Simulation summary

Within vdW-DF-C09, the strontium cadmium oxide Sr2CdO3 (I4/mmm) is found to have a volume per atom of 15.5 Å3/atom.
In experiments on C10H2CuF12O4 (P-1) at ambient pressure, the volume is 12.02 Å³/atom (100 K, diffraction). C10H2CuF12O4 (P-1) (at 4 gigapascals) was studied in rVV10, where its volume per atom equals 9.8 Å3/atom.
Ti8Fe3Ag (P4/mmm) was studied in PET-OMat-S (machine-learned potential), where its volume per atom equals 15.0 Å3/atom.
Within LAK, the vanadium silicide V7Si (I4/mmm) is found to have a volume per atom of 13.7 Å3/atom.
In the lab, C5H2BrI2N (P21/c) shows a volume of 18.93 Å³/atom (299 K, diffraction). C5H2BrI2N (P21/c) was studied in SevenNet-l3i5+D3(BJ) (machine-learned potential), where its volume per atom equals 18.5 Å3/atom.
As measured, unstrained SiC (F-43m) has a volume of 10.35 Å³/atom (diffraction). Within MEAM (force field), beta-SiC (-1% biaxial strain parallel to (111)) is found to have a volume per atom of 10.2 Å3/atom.
the iron tungsten chloride FeWCl7 (P1) was studied in PET-OMat-S+D3(BJ) (machine-learned potential), where its volume per atom equals 24.8 Å3/atom.
When ZnO (P63mc) is measured, the volume is 11.90 Å³/atom (293 K, diffraction). ZnO (I4/m) was studied in PET-OMat-S (machine-learned potential), where its volume per atom equals 14.7 Å3/atom.
Experiment gives C7H9NO2S (P1) at ambient pressure a volume of 10.14 Å³/atom (295 K, diffraction). Within PET-OMAD-S+D3(BJ) (machine-learned potential), C7H9NO2S (P1) (at 2 GPa) is found to have a volume per atom of 8.3 Å3/atom.
intermetallic Mo3Ir2Cu3 (R32) was studied in HSE06, where its volume per atom equals 13.9 Å3/atom.
Within r2SCAN, the cesium copper tin telluride Cs2Cu2SnTe4 (C222) is found to have a volume per atom of 34.6 Å3/atom.
As measured, unstrained Bi2Te3 (R-3m) has a volume of 33.87 Å³/atom (diffraction). Within HSE06+D3, alpha-Bi2Te3 (uniaxial strain ε = +1.6% along [0001]) is found to have a volume per atom of 34.9 Å3/atom.
Within PBEsol, α-Mg2C3 (at 12 gigapascals) is found to have a volume per atom of 11.2 Å3/atom.
Within r2SCAN, intermetallic Co4FePtNi12 (P-1) is found to have a volume per atom of 10.9 Å3/atom.
intermetallic CdZr2Mo (P4/mmm) was studied in r2SCAN, where its volume per atom equals 20.3 Å3/atom.
Within MACE-MPA-0 (machine-learned potential), intermetallic Fe4Pd3 (I4/mmm) is found to have a volume per atom of 13.8 Å3/atom.
intermetallic Li4CaBi2 (R-3m) was studied in PBEsol, where its volume per atom equals 22.5 Å3/atom.
Within PBEsol, Cu2ZnGeS3Te (Aem2) is found to have a volume per atom of 20.1 Å3/atom.
Within SevenNet-l3i5 (machine-learned potential), HgGa2S2Se2 (P1) is found to have a volume per atom of 25.4 Å3/atom.
PtSSe (P3m1) (uniaxial strain ε = -1% along [11-20]) was studied in r2SCAN+D3(BJ), where its volume per atom equals 19.8 Å3/atom.
Within HSE06, the cesium barium lead telluride Cs2BaPb2Te4 (C2/m) is found to have a volume per atom of 45.2 Å3/atom.
HfTi2PdNi3P4 (Pm) (-2% biaxial strain parallel to (001)) was studied in PBEsol, where its volume per atom equals 13.5 Å3/atom.
Within r2SCAN+rVV10, intermetallic Rh2NiAg3 (C2/m) is found to have a volume per atom of 14.8 Å3/atom.
Within HSE06, intermetallic Nb8Pt (Fmmm) is found to have a volume per atom of 17.4 Å3/atom.
the cesium potassium yttrium bromide Cs2KYBr6 (P4/mmm) (P4/mmm ordering, 67% unlike pairs) was studied in SevenNet-0+D3(BJ) (machine-learned potential), where its volume per atom equals 40.4 Å3/atom.
Within PET-OMat-S (machine-learned potential), intermetallic Sc5HfAg4 (P4/mmm) is found to have a volume per atom of 20.9 Å3/atom.
Within rVV10, CSe2 (P42/mnm) is found to have a volume per atom of 29.4 Å3/atom.
Mo4SSe3Te4 (Cm) (at 2 gigapascals) was studied in rev-vdW-DF2, where its volume per atom equals 21.7 Å3/atom.
Within r2SCAN, intermetallic Pt2Ni3Al5 (C2/m) (+3% biaxial strain parallel to (001)) is found to have a volume per atom of 13.4 Å3/atom.
Within r2SCAN, the rubidium cobalt fluoride RbCoF3 (P4/mmm) is found to have a volume per atom of 13.7 Å3/atom.
Within MACE-MPA-0 (machine-learned potential), the plutonium cobalt silicide PuCo2Si2 (Fmmm) (uniaxial strain ε = +1.5% along [100]) is found to have a volume per atom of 15.2 Å3/atom.
In the lab, AlPO4 (P3221) shows a volume of 12.88 Å³/atom (298 K, diffraction). beta-berlinite (AlPO4) was studied in SevenNet-0 (machine-learned potential), where its volume per atom equals 14.6 Å3/atom.